| Crystal | Space group | System | Functional | Remark | Result | measured |
|---|---|---|---|---|---|---|
| RbSnCl3 | P21/m | (001) surface, 7.8 Å film | DFT-LDA | - | calculated band gap Eg 3.74 eV | - |
| MnCN2 | R-3m | Ge substituting for N, 1 in 16 | r2SCAN meta-GGA | - | total spin moment per cell 1 μB; largest atomic spin magnetic moment 4.375 μB | - |
| ordered Sc0.75Al0.25N | Pmmn | (001) surface plane, film thickness 12.3 Å | HSE06 hybrid DFT | - | calculated direct band gap 1.643 eV | - |
| Ca2MoO5 | C2 | - | r2SCAN meta-GGA | - | volume 15.0 A^3/atom | - |
| TiVGe | Pnma | - | PET-MAD-S 1.6 (machine-learned potential) | - | K0 142 GPa | - |
| Pt3TeS2Se3 | Cm | sheet, 1 layer | DFT-LDA | doubtful | E_vac − E_CBM 4.32 eV | - |
| C14 Laves phase Na2Ba | - | N(i)× defect, 36-site supercell | r2SCAN meta-GGA | - | near-Fermi-level density of states (DOS, window half-width ≈ 0.4 eV) 0.761 states/eV per atom | - |
| Cr2TiO4 | C2/c | Nb(Ti) defect, 1/4 substitution | r2SCAN meta-GGA | - | a-axis lattice constant 8.137 angstrom; cell length b 8.009 angstrom; lattice parameter c 6.854 angstrom; mean dopant-site bond length (CN = 4) 1.916 angstrom; relative change in volume per atom 2.407 % | - |
| Ca3Mg7Ag4 | C2/m | - | r2SCAN meta-GGA | - | near-Fermi-level density of states (DOS, window half-width ≈ 0.4 eV) 0.498 states/eV per atom | - |
| Rb2Cd2OSe2 | C2/m | (010) surface, 4.3 Å film | HSE06 hybrid DFT | - | VBM depth below vacuum 3.47 eV | - |
| PdGaO2 | R-3m | (11-20) surface plane, film thickness 7.3 Å | HSE06 hybrid DFT | - | near-Fermi-level density of states (DOS, window half-width ≈ 0.2 eV) 0.062 states/eV per atom | - |
| BaSr5N3H3 | P31m | - | GGA-PBEsol | - | total (electronic + ionic) dielectric constant 16.4 | - |
| Y5Bi4Se | I4/m | - | PET-OMAD-S (machine-learned potential) | - | formation energy -1.14 eV atom⁻¹ | - |
| germanium telluride | P212121 | - | r2SCAN+rVV10 | doubtful: it relaxed to a cell whose proportions differ from the given one's by over 8% | volume 30.7 A^3/atom | GeTe (Fm-3m): volume 27.27 Å³/atom (diffraction) |
| Ge7S2Se3Te2 | Cm | F(i)× defect, 42-site supercell | HSE06 hybrid DFT | - | calculated energy separation between the highest filled and lowest empty states 0.000 eV | - |
| c-boron phosphide | - | (110) surface plane, film thickness 19.2 Å | DFT-LDA | - | E_vac − E_CBM 5.40 eV | - |
| HfZrTiTe6 | P3m1 | - | r2SCAN-L | - | near-Fermi-level density of states (DOS, window half-width ≈ 0.4 eV) 0.367 states/eV per atom | - |
| Fe6BSi2 | P31m | V(Fe)× defect (14-fold site), 27-site supercell | r2SCAN meta-GGA | - | largest displacement of a host atom 0.098 angstrom | - |
| Cs2CoS2F | P-3m1 | Ba(Cs) defect, 1/8 substitution | HISS | - | calculated energy separation between the highest filled and lowest empty states 2.182 eV; total spin moment per cell 3 μB; largest atomic spin magnetic moment 2.693 μB | - |
| indium monotelluride-II | - | Si(In) defect, 1/16 substitution | DFT-LDA | - | near-Fermi-level density of states (DOS, window half-width ≈ 0.4 eV) 0.442 states/eV per atom | - |
| Hf4PdPtNi2Si4 | Pm | - | DFT-LDA | - | formation energy -0.89 eV atom⁻¹ | - |
| zirconium disulfide | - | nanosheet | HSE06 hybrid DFT | - | VBM depth below vacuum 7.15 eV | - |
| Ti2RhPtCu2Al2 | P-4m2 | - | HSE06 hybrid DFT | - | near-Fermi-level density of states (DOS, window half-width ≈ 0.4 eV) 0.432 states/eV per atom | - |
| CaRu2C2 | I4/mmm | - | PET-OMat-S (machine-learned potential) | without LO-TO splitting | ω_max(Γ) 519 1/cm | - |
| MgTi | P4/nmm | (101) surface plane, film thickness 8.2 Å | SCAN+rVV10 | - | calculated band gap Eg 0.00 eV | - |
| TiTaMoAl | P4mm | (110) surface, 6.9 Å film | GGA-PBEsol | - | E_vac − EF 4.76 eV | - |
| K2Na3LiNi2O4 | C222 | - | GGA-PBEsol | - | volume 15.2 A^3/atom | - |
| Bi3InSb2Te9 | Cm | nanosheet, 1 ML | HSE06+D3(BJ) | doubtful | VBM depth below vacuum 5.48 eV | - |
| Sc6Zr2Ag | - | (10-10)-oriented film, thickness ≈ 15 Å, indices referred to the ordered cell, Y substituted for the outermost Sc | HSE06 hybrid DFT | - | E_vac − EF 3.53 eV | - |
| VPt3S2Se6 | - | sheet | GGA-PBEsol | - | E_vac − E_CBM 4.94 eV | - |
| YbCuSb | Cmc21 | Bi(Sb) defect, 1/8 substitution | GGA-PBEsol | doubtful | substitution energy E_sub 0.63 eV | - |
| PrFeSi | P4/nmm | - | PET-OMat-S (machine-learned potential) | doubtful: it relaxed to a cell whose proportions differ from the given one's by over 8% | volume 19.9 A^3/atom | - |